{"compound": "monoclinic PbMnSi₂O₆", "space_group": "C2, no. 5", "method": "r2SCAN+U", "volume [Å³ per atom]": 13.4}
{"compound": "hexagonal uranium iridium silicide (U₃Ir₂Si₄)", "space_group": "P6̄2m, no. 189", "method": "r2SCAN", "net magnetization [Bohr magnetons per atom]": 0.00}
{"compound": "NiSc4BN4", "space_group": "P4/nmm", "method": "r2SCAN", "E_form [eV/atom]": -1.79}
{"compound": "tetragonal potassium hexaiodorhenate (K₂ReI₆)", "space_group": "P4/mnc, no. 128", "method": "r2SCAN+rVV10", "calculated direct gap Eg^dir [eV]": 1.50}
{"compound": "rhombohedral lithium nickel manganese oxide (Li₃NiMn₄O₈)", "space_group": "R3̄m, no. 166", "method": "r2SCAN+rVV10", "volume [Å³ per atom]": 9.2}
{"compound": "orthorhombic cobalt oxyhydroxide (CoO(OH))", "space_group": "Fdd2, no. 43", "method": "r2SCAN+rVV10", "volume [Å³ per atom]": 6.7, "experiment": "CoO(OH) (P63/mmc): volume = 7.77 Å³/atom (diffraction)"}
{"compound": "rhombohedral niobium vanadium oxide (NbVO₂)", "space_group": "R3̄m, no. 166", "system": "nonmagnetic calculation", "method": "r2SCAN", "E_form [eV/atom]": -2.18}
{"compound": "K4As2O7", "space_group": "C2/m", "method": "PBE", "mass per unit volume [g/cm^3]": 2.80, "E_compound − E_competing phases [meV/atom]": 49, "cohesive energy Ec [eV/atom]": 4.03}
{"compound": "hexagonal lead lutetium silver fluoride (PbLuAgF₆)", "space_group": "P6̄, no. 174", "method": "r2SCAN", "ε∞ (r2SCAN)": 3.10}
{"compound": "Ba2TeSe3", "space_group": "P1", "method": "r2SCAN+rVV10", "E_form [eV/atom]": -1.56}
{"compound": "orthorhombic CsPbAsO₄", "space_group": "Pnma, no. 62", "system": "compare: structure", "method": "LDA", "V_LDA [Å³ per atom]": 16.71, "LDA formation energy [eV/atom]": -1.693}
{"compound": "monoclinic yttrium manganese iron oxide (YMnFeO₄)", "space_group": "P2₁/m, no. 11", "method": "r2SCAN", "largest site-resolved magnetic moment [Bohr magnetons]": 3.84, "saturation magnetic polarisation Js [T]": 0.00, "energy of the lowest non-ferromagnetic order relative to the ferromagnetic state [meV per magnetic atom]": -183.9}
{"compound": "rhombohedral BiAsS₃", "space_group": "R3c, no. 161", "method": "HSE06+D3", "E_form [eV/atom]": -0.22}
{"compound": "tetragonal tungsten oxytetrabromide (WOBr₄)", "space_group": "I4, no. 79", "method": "G₀W₀@r2SCAN", "smallest direct energy gap from single-shot GW with r²SCAN orbitals and eigenvalues [eV]": 2.20, "difference between the direct and fundamental band gaps (G0W0 from r2SCAN) [eV]": 0.00}
{"compound": "hexagonal Zr-Mn-Ga compound Zr₅MnGa₃", "space_group": "P6₃/mcm, no. 193", "method": "r2SCAN", "E_form [eV/atom]": -0.46}
{"compound": "tetragonal cesium indium fluoride (CsInF₄)", "space_group": "P4/mmm, no. 123", "method": "HSE06", "E_form [eV/atom]": -2.77}
{"compound": "monoclinic Ag₂S₄O₁₃", "space_group": "C2, no. 5", "method": "HSE06", "calculated direct gap Eg^dir [eV]": 5.52}
{"compound": "tetragonal Rb-Li-Pt compound RbLiPt", "space_group": "P4/nmm, no. 129", "method": "r2SCAN", "mass per unit volume [g/cm^3]": 6.32, "E_compound − E_competing phases [meV/atom]": 235, "cohesive energy Ec [eV/atom]": 2.86}
{"compound": "Ag2SeS4", "space_group": "C2", "method": "PBE", "net magnetization [Bohr magnetons per atom]": 0.00}
{"compound": "orthorhombic potassium copper tantalum sulfide (K₂CuTaS₄)", "space_group": "Fddd, no. 70", "method": "r2SCAN", "G [GPa]": 11, "E-modulus [GPa]": 28}
{"compound": "MnCrVO6", "space_group": "P-1", "method": "r2SCAN+U", "volume [Å³ per atom]": 11.3}
{"compound": "monoclinic iron osmium oxide (FeOsO₄)", "space_group": "P2/c, no. 13", "method": "r2SCAN+U", "compression modulus [GPa]": 180}
{"compound": "tetragonal thallium lanthanum molybdenum oxide (TlLaMo₂O₈)", "space_group": "I4̄, no. 82", "method": "r2SCANh", "volume [Å³ per atom]": 15.3}
{"compound": "monoclinic Ti-Nb-Ni-In compound Ti₃Nb₂Ni₉In₅", "space_group": "C2, no. 5", "method": "r2SCAN", "net magnetization [Bohr magnetons per atom]": 0.00}